| crystal | space group | case | lab value | theory | result |
|---|---|---|---|---|---|
| AgInTe2 | I-42d | compare: elements | volume 33.02 Å³/atom (diffraction), formation enthalpy -123 kJ/mol | DFT-PBEsol | PBEsol equilibrium volume 32.99 Å^3/atom; formation energy calculated with the PBEsol functional -0.221 eV per atom |
| Pd2Ga | I4/mmm | compare: structure | Pd2Ga (Pnma): volume 14.43 Å³/atom (295 K, diffraction), formation enthalpy -193 kJ/mol (give or take 0.021, by high-temperature direct synthesis calorimetry) | DFT-PBEsol | PBEsol equilibrium volume 14.27 Å^3/atom; formation energy calculated with the PBEsol functional -0.593 eV per atom |
| LiBPO4F | P21 | compare: mixture | - | DFT-PBEsol | PBEsol equilibrium volume 11.65 Å^3/atom; formation energy calculated with the PBEsol functional -2.514 eV per atom |
| osmium(IV) oxide | I4/m | compare: structure | OsO2 (P42/mnm): volume 10.75 Å³/atom (diffraction), formation enthalpy -70.4 kcal/mol (298 K) | DFT-PBEsol | PBEsol equilibrium volume 11.33 Å^3/atom; formation energy calculated with the PBEsol functional -0.890 eV per atom |
| YRhGe | Pnma | compare: elements | - | DFT-PBEsol | PBEsol equilibrium volume 18.23 Å^3/atom; formation energy calculated with the PBEsol functional -1.030 eV per atom |
| ZrSe2S | Pnma | compare: elements | - | DFT-PBEsol | PBEsol equilibrium volume 22.12 Å^3/atom; formation energy calculated with the PBEsol functional -1.180 eV per atom |
| jadeite (NaAlSi2O6) | C2/c | compare: mixture | volume 10.02 Å³/atom (73 K, diffraction), formation enthalpy -3030.9 kJ/mol (jadeite, 298 K) | DFT-PBEsol | PBEsol equilibrium volume 10.14 Å^3/atom; formation energy calculated with the PBEsol functional -2.821 eV per atom |
| RbMnFeS3 | C2221 | compare: mixture | - | DFT-PBEsol | PBEsol equilibrium volume 22.04 Å^3/atom; formation energy calculated with the PBEsol functional -0.809 eV per atom; PBEsol max. site moment 2.22 Bohr magnetons |
| bismuth trioxide | Iba2 | compare: structure | Bi2O3 (P-421c): volume 16.91 Å³/atom (diffraction); Bi2O3 (P21/c): formation enthalpy -570.7 kJ/mol, or -1.183 eV/atom (298 K, Kubaschewski thermochemical tables) | DFT-PBEsol | PBEsol equilibrium volume 17.35 Å^3/atom; formation energy calculated with the PBEsol functional -1.221 eV per atom |
| LiIn | Fd-3m | compare: mixture | volume 19.53 Å³/atom (diffraction) | DFT-PBEsol | PBEsol equilibrium volume 19.47 Å^3/atom; formation energy calculated with the PBEsol functional -0.302 eV per atom |
| BaMnON | P4/nmm | compare: mixture | - | DFT-PBEsol | PBEsol equilibrium volume 14.36 Å^3/atom; formation energy calculated with the PBEsol functional -1.432 eV per atom; PBEsol max. site moment 2.88 Bohr magnetons |
| MoCoB | Pnma | compare: mixture | volume 10.39 Å³/atom (diffraction) | DFT-PBEsol | PBEsol equilibrium volume 9.96 Å^3/atom; formation energy calculated with the PBEsol functional -0.513 eV per atom |
| Na3Li4Cu2Cl11 | P-1 | compare: mixture | - | DFT-PBEsol | PBEsol equilibrium volume 21.28 Å^3/atom; formation energy calculated with the PBEsol functional -1.437 eV per atom; PBEsol max. site moment 0.47 Bohr magnetons |
| D022 niobium trialuminide | - | compare: elements | - | DFT-PBEsol | PBEsol equilibrium volume 15.66 Å^3/atom; formation energy calculated with the PBEsol functional -0.424 eV per atom |
| purple plague (AuAl2) | Fm-3m | compare: elements | volume 18.00 Å³/atom (diffraction), formation enthalpy -30.2 kcal/mol (298 K) | DFT-PBEsol | PBEsol equilibrium volume 18.03 Å^3/atom; formation energy calculated with the PBEsol functional -0.451 eV per atom |
| PtBe2 | Fddd | compare: mixture | - | DFT-PBEsol | PBEsol equilibrium volume 10.27 Å^3/atom; formation energy calculated with the PBEsol functional -0.648 eV per atom |
| B20 RhSi | P213 | compare: structure | formation enthalpy -122.17 kJ/mol; RhSi (P21/c): volume 13.04 Å³/atom (diffraction) | DFT-PBEsol | PBEsol equilibrium volume 12.75 Å^3/atom; formation energy calculated with the PBEsol functional -0.885 eV per atom |
| tin monophosphide | P63/mmc | compare: mixture | - | DFT-PBEsol | PBEsol equilibrium volume 26.22 Å^3/atom; formation energy calculated with the PBEsol functional 0.072 eV per atom |
| ScPtSi | P-62m | compare: structure | - | DFT-PBEsol | PBEsol equilibrium volume 15.91 Å^3/atom; formation energy calculated with the PBEsol functional -1.210 eV per atom |
| MoPt2 | Immm | compare: mixture | volume 15.06 Å³/atom (diffraction) | DFT-PBEsol | PBEsol equilibrium volume 14.87 Å^3/atom; formation energy calculated with the PBEsol functional -0.400 eV per atom |
| alpha-platinum(IV) oxide | P-3m1 | compare: structure | PtO2 (phase not stated): formation enthalpy -133.98 kJ/mol (298 K) | DFT-PBEsol | PBEsol equilibrium volume 12.60 Å^3/atom; formation energy calculated with the PBEsol functional -0.536 eV per atom |
| PtBe5 | F-43m | compare: elements | - | DFT-PBEsol | PBEsol equilibrium volume 8.73 Å^3/atom; formation energy calculated with the PBEsol functional -0.476 eV per atom |
| vanadium(II) oxide | Pmmn | compare: mixture | VO (Fm-3m): volume 8.57 Å³/atom (diffraction); VO (face-centred cubic, Fm-3m): formation enthalpy -2.238 eV/atom (298 K) | DFT-PBEsol | PBEsol equilibrium volume 9.00 Å^3/atom; formation energy calculated with the PBEsol functional -1.737 eV per atom; PBEsol max. site moment 1.51 Bohr magnetons |
| La(CN2)I | P21/m | compare: mixture | - | DFT-PBEsol | PBEsol equilibrium volume 19.28 Å^3/atom; formation energy calculated with the PBEsol functional -0.994 eV per atom |